MgSiN<sub>2</sub> (P4<sub>1</sub>2<sub>1</sub>2) by r2SCAN, of the electrons alone, at long wavelengths → birefringence δ 0.024, optical refractive index 2.004
NaSmCoTaO<sub>6</sub> (Pmn2<sub>1</sub>) by r2SCAN, of the electrons alone, at long wavelengths → birefringence δ 0.154, optical refractive index 2.473
SnSi2O6 (C2/c) by r2SCAN, of the electrons alone, at long wavelengths → birefringence δ 0.011, optical refractive index 1.703
wurtz-stannite Ag<sub>2</sub>CdGeS<sub>4</sub> by r2SCANh, of the electrons alone, at long wavelengths → birefringence δ 0.080, optical refractive index 2.404
ordered Ga<sub>0.75</sub>Al<sub>0.25</sub>N (Cm) by r2SCAN, of the electrons alone, at long wavelengths → birefringence δ 0.035, optical refractive index 2.251
ZnGeAsP (Cc) by r2SCANh, of the electrons alone, at long wavelengths → birefringence δ 0.052, optical refractive index 3.281
copper niobium molybdenum oxide (CuNbMoO<sub>6</sub>) (Cm) by r2SCAN, of the electrons alone, at long wavelengths → birefringence δ 0.626, optical refractive index 2.951
Zn<sub>3</sub>Si<sub>2</sub>P<sub>6</sub>H<sub>4</sub> (I-42d) by r2SCANh, of the electrons alone, at long wavelengths → birefringence δ 0.043, optical refractive index 2.660
BaWNF<sub>5</sub> (Cm) by HSE06, of the electrons alone, at long wavelengths → birefringence δ 0.152, optical refractive index 1.595
GaVO4 (R3c) by r2SCAN, of the electrons alone, at long wavelengths → birefringence δ 0.022, optical refractive index 1.841
Ra<sub>3</sub>SiO (Pnma) by r2SCAN, of the electrons alone, at long wavelengths → birefringence δ 0.112, optical refractive index 3.715
Si<sub>17</sub>C<sub>18</sub> (Cm) by r2SCAN, of the electrons alone, at long wavelengths → birefringence δ 0.032
güggenite (Cu<sub>2</sub>MgO<sub>3</sub>) by HSE06, on the structure from r2SCAN+U+rVV10, of the electrons alone, at long wavelengths → birefringence δ 0.422, optical refractive index 2.187
ordered Hg<sub>0.4</sub>Zn<sub>0.6</sub>S (C2) by r2SCANh, of the electrons alone, at long wavelengths → birefringence δ 0.035, optical refractive index 2.484
Y2HfGeTe6 (C2/m) by r2SCAN, of the electrons alone, at long wavelengths → birefringence δ 0.379, optical refractive index 3.434
calcium molybdenum oxide (CaMo<sub>2</sub>O<sub>7</sub>) (P2<sub>1</sub>) by HSE06, of the electrons alone, at long wavelengths → birefringence δ 0.082, optical refractive index 1.612
scandium tin oxide (Sc<sub>2</sub>SnO<sub>4</sub>) (Pnma) by B3LYP, of the electrons alone, at long wavelengths → birefringence δ 0.189, optical refractive index 2.273
bismuth ruthenium telluride (Bi<sub>2</sub>RuTe<sub>4</sub>) (R-3m) by r2SCAN, of the electrons alone, at long wavelengths → birefringence δ 2.170, optical refractive index 6.008
calcium tantalum oxide (Ca<sub>5</sub>Ta<sub>4</sub>O<sub>15</sub>) (P-3c1) by r2SCANh, of the electrons alone, at long wavelengths → birefringence δ 0.075, optical refractive index 2.015
Li2HfWN4 (Pc) by r2SCAN, of the electrons alone, at long wavelengths → birefringence δ 0.228, optical refractive index 2.500
lanthanum molybdenum oxide (La<sub>2</sub>MoO<sub>6</sub>) (I-42m) by r2SCANh, of the electrons alone, at long wavelengths → birefringence δ 0.007, optical refractive index 1.920
titanium oxide (TiO<sub>2</sub>) (P321) by HSE06, of the electrons alone, at long wavelengths → birefringence δ 0.024, optical refractive index 2.445 [expt.: TiO2 (anatase, I41/amd): refractive index 2.5 (visible light, approximate average value); TiO2 (rutile, P42/mnm): size of the birefringence 0.287 (mean value)]
GaPa3N6 (Cmc21) by r2SCANh, of the electrons alone, at long wavelengths → birefringence δ 0.075, optical refractive index 2.913
LiBaMgGaS<sub>4</sub> (I-4) by r2SCAN, of the electrons alone, at long wavelengths → birefringence δ 0.035, optical refractive index 2.132
Sr<sub>4</sub>GeSiB<sub>4</sub>O<sub>14</sub> (P-4) by r2SCAN, of the electrons alone, at long wavelengths → birefringence δ 0.006, optical refractive index 1.747
yttrium magnesium hafnium oxide (Y<sub>2</sub>MgHfO<sub>6</sub>) (P2<sub>1</sub>/c) by r2SCAN, of the electrons alone, at long wavelengths → birefringence δ 0.056, optical refractive index 2.006
BaSr3Sc2Ta2O12 (Pn-3) by r2SCAN, of the electrons alone, at long wavelengths → birefringence δ 0.000, optical refractive index 2.088
lead zirconium titanium oxide (Pb<sub>2</sub>ZrTiO<sub>6</sub>) (P4mm) by HSE06, of the electrons alone, at long wavelengths → birefringence δ 0.046, optical refractive index 2.306 [expt.: PbZr0.5Ti0.5O3 (alloy, P4mm): refractive index 2.54 (film, ellipsometry at 633 nm)]
cadmium tantalum oxide (CdTa<sub>2</sub>O<sub>6</sub>) (Pmn2<sub>1</sub>) by r2SCANh, of the electrons alone, at long wavelengths → birefringence δ 0.058, optical refractive index 2.203
zincblende Ge<sub>0.5</sub>Si<sub>0.5</sub> by HSE06+D3, of the electrons alone, at long wavelengths → birefringence δ 0.000, optical refractive index 3.475
lithium copper titanium oxide (LiCu<sub>3</sub>Ti<sub>2</sub>O<sub>6</sub>) (C2/m) by r2SCAN+U, of the electrons alone, at long wavelengths → birefringence δ 0.100, optical refractive index 2.503
Zr<sub>3</sub>SeS<sub>5</sub> (P31m) by r2SCAN, of the electrons alone, at long wavelengths → birefringence δ 0.871, optical refractive index 2.915